DFT results

CsAgTiSe3 (Cmcm, no. 63); r²SCAN+rVV10 (remark: the magnetic order is undecided); net spin moment 0.01 Bohr magnetons per atom
AgInSe2 (R-3m); PBEsol; intrinsic coherence length ξ_0 86 nm; λ_ep⟨(ħω)²⟩ 95 meV²; superconducting gap variation over the Fermi surface 82 %; intrinsic London penetration depth 81 nm; logarithmic average phonon frequency ω_log 9.1 meV
D019 MgCd3; PBEsol; λ_ep⟨(ħω)²⟩ 59 meV²; logarithmic average phonon frequency ω_log 9.1 meV
NaZnSb (P4/nmm); r²SCAN; density 4.81 g/cm^3; formation energy with respect to competing phases 8 meV/atom; cohesive energy E_c 2.10 eV atom⁻¹; D(E_F) 0.09 per eV per atom
β-Mg3As2; r²SCAN+rVV10, averaged at 300 K; mean hole effective mass m_h* 0.33 m_e
BiVO4 (P21, no. 4), no spin; r²SCAN+D3; volume 12.6 Å³ per atom [lab value: BiVO4 (Pbcn): volume = 13.51 Å³/atom (diffraction)]
TiAsTe (Immm, no. 71); r²SCAN, from the Fermi surface; mean plasma frequency 1.61 eV
YBiTe3 (R3m); optB86b-vdW; volume 34.1 Å³ per atom
ilmenite-type ZnTiO3 (R-3, no. 148); r²SCAN; formation energy -2.65 eV atom⁻¹ [lab value: formation enthalpy = -2.681 eV/atom (298 K)]
Li5TaO5 (C2/m, no. 12); r²SCAN; net spin moment 0.00 Bohr magnetons per atom
Sr4OI6 (P63mc, no. 186); HSE06; theoretical energy band gap 4.79 eV
CsLiCd2Bi2 (P-3m1, no. 164), temperature: 300, doping: 20; r²SCAN; complexity factor (n-type, 10²⁰ carriers/cm³, 300 K) 2.7; p-type Fermi surface complexity factor N_v*K* at 10²⁰ cm⁻³ and 300 K 8.6; p-type PF_best/PF_worst at 300 K and the optimal doping for the best axis 5.9; two-signed Seebeck coefficient S (T = 300 K) 0 uV/K
Mo2BTeSe4 (P3m1, no. 156); HSE06; theoretical energy band gap 1.19 eV
InSeCl (Cm, no. 8); r²SCAN with spin-orbit coupling; r2SCAN spin splitting at the valence band maximum 37 meV; conduction-band-edge spin splitting calculated with r²SCAN 0.000 meV; Rashba coupling strength α_R at the bottom of the conduction band in r2SCAN 0.06 eV Å; fraction of the CBM spin texture along a single axis (r2SCAN) 96 %; overall proportion of CBM spin polarization along one axis from r2SCAN 83 %
Ca2Nb2O7 (Cc, no. 9); evGW0 from r²SCAN; evGW0 direct band gap 4.14 eV
CuPaCl6 (R-3, no. 148); PBEsol; optical dielectric constant 5.67; lowest zone-centre optical mode frequency 64 1/cm; highest zone-centre phonon wavenumber with the longitudinal-optical (LO) correction 333 1/cm; vibrational frequency of copper moving in phase with its own copies 78 1/cm